Formula, Symmetry, Case, lab value, Theory, Remark, Result
AgPt₆Mg, "Fm3̄m, cubic", -, -, PBE, -, magnetization M 0.00 μB/atom
ThTe₂I₂, "C2/m, monoclinic", -, -, HSE06, -, calculated VBM–CBM gap 1.43 eV
Tb5Ni2Pb, I4/mcm, -, -, r2SCAN, -, ρ_calc 9.36 g/cm^3; energy above the convex hull of competing phases 35 meV/atom; total density of states (TDOS) at E_F 0.90 per eV per atom
CaV₂O₆ (calcium metavanadate), "C2/m, monoclinic", -, -, DD-r2SCANH, -, E_g^dir − E_g (DD-r2SCANH) 0.04 eV
LiZnVO₄ (lithium zinc vanadate), "Cmcm, orthorhombic", -, -, HSE06, -, calculated VBM–CBM gap 4.64 eV
"NbN metal gate on 1.4 nm of HfO₂ over a 0.8 nm SiO₂ interfacial layer (3 N introduced into the oxygen plane, 4 Hf into the contact plane, 4 C into the second plane)", -, -, -, PBEsol, -, work per unit area to separate the interface into two free surfaces 8.31 J m-2
BeCaSi, "P4/nmm, tetragonal", -, -, r2SCAN+rVV10, -, ρ_calc 2.37 g/cm^3; energy above the convex hull of competing phases 76 meV/atom; cohesive energy per atom 4.00 eV/atom; total density of states (TDOS) at E_F 0.10 per eV per atom
+1% strained 3C-SiC(111) with a mixed 2:1 N/CH₃ termination on its C face, -, -, -, PBEsol, -, ΔE_graft -0.352 eV per site
CdSiP2, I-42d, (110) surface, -, "HSE06, with the vacuum from r2SCAN+rVV10", -, ionisation energy calculated with HSE06 5.80 eV; E_vac − E_C (HSE06) 3.83 eV
Rb2MgSiTe4, I-42m, -, -, r2SCAN, -, E_f -0.89 eV/atom
AlGaO₃, "Pna2₁, orthorhombic", -, "AlGaO3 (alloy, R-3c): band gap 6.45 eV (film, XPS energy-loss onset)", HSE06, -, calculated smallest valence-to-conduction band separation at the same k-point 5.36 eV
TiMoS, P4/nmm, (001) surface, -, r2SCAN, -, E_vac − E_F 4.00 eV
Rh(100) surface kept at 350 K and dosed with copper at 0.1 ML/s, -, -, -, PBE, -, terrace migration barrier 0.592 eV; total barrier for downward step crossing 0.484 eV
BeSrSi, "P6₃/mmc, hexagonal", -, -, r2SCAN, -, volume 21.6 Å³/atom
"Si: the Si(001) surface with 3 Si added, structure 74106b", -, -, -, PBEsol, -, E − E_start -0.90 eV
V₂Zr₃As₃, "P4/nmm, tetragonal", (0 0 1) facet, -, r2SCAN+rVV10, -, E_vac − E_F 4.36 eV
Sn₂InIrAc, "P4/nmm, tetragonal", -, -, r2SCAN, -, E_f -0.62 eV/atom
TlPdBa, "C2/m, monoclinic", (1 0 1̄) facet, -, r2SCAN, -, surface energy σ 0.42 J m-2
CaBaSiSeS₃, "Pnma, orthorhombic", -, -, an estimate of Eu²⁺'s light (r2SCAN+U ΔSCF and a learned potential's force constants), -, estimated ΔE_Stokes(Eu²⁺) 0.32 eV; estimated spectral width of the luminescence band of divalent europium at 300 K 220 meV
Co₃Sc₂Si₅, "P4/mnc, tetragonal", -, -, r2SCAN, -, volume 13.3 Å³/atom
MgLuCsSe₃, "Cmcm, orthorhombic", -, -, r2SCAN+rVV10, -, magnetization M 0.00 μB/atom
IrLaGe, "P4/nmm, tetragonal", -, -, r2SCAN+rVV10, -, E_f -0.87 eV/atom
Cu, Fm-3m, (331) surface, "Cu (Fm-3m): mean surface energy 1.67 J/m² (solid-vapour, used for boundary data at 1065 C)", r2SCAN, -, surface energy σ 1.80 J m-2
Cl|Si2|H at +2% strain with 20×10¹² electrons per cm², -, -, -, r2SCAN, -, bandgap Stark shift 20 meV
AlGa₅Be₂I₁₂, "P2₁, monoclinic", -, -, HSE06, -, calculated VBM–CBM gap 2.97 eV
Sn₇Nb₃, "P1̄, triclinic", -, -, r2SCAN+rVV10, -, ρ_calc 7.92 g/cm^3; energy above the convex hull of competing phases 53 meV/atom; cohesive energy per atom 4.55 eV/atom; total density of states (TDOS) at E_F 0.49 per eV per atom
UPb3, Pm-3m, (111) surface, -, RPBE, -, ΔE_ads(CO) at the RPBE level -0.91 eV
BeNi₃, "Pm3̄m, cubic", no spin, -, PBE, -, volume 10.1 Å³/atom
VOF3, Cc, compare: structure, -, LDA against the same structure, -, "E − E_ref (LDA, ref: lower-energy structure in the trial report) 33 meV/atom"
LiGaO₂ (lithium gallate), "Pna2₁, orthorhombic", -, band gap 5.6 eV (orthorhombic), HSE06, -, calculated smallest valence-to-conduction band separation at the same k-point 5.12 eV
CaTbAl4, F-43m, interstitial H, -, r2SCAN, 4f moments left out, binding energy E_b of one inserted H atom -0.07 eV; ΔV_rel(H_i) 2.8 Å3; change in total magnetization of the cell upon insertion of one H atom 0.00 μ_B
Ni₂ScSi₂, "I4/mmm, tetragonal", hydrogen in an interstitial position (Hᵢ), -, r2SCAN, -, binding energy E_b of one inserted H atom -0.43 eV; ΔV_rel(H_i) 1.9 Å3; change in total magnetization of the cell upon insertion of one H atom 0.00 μ_B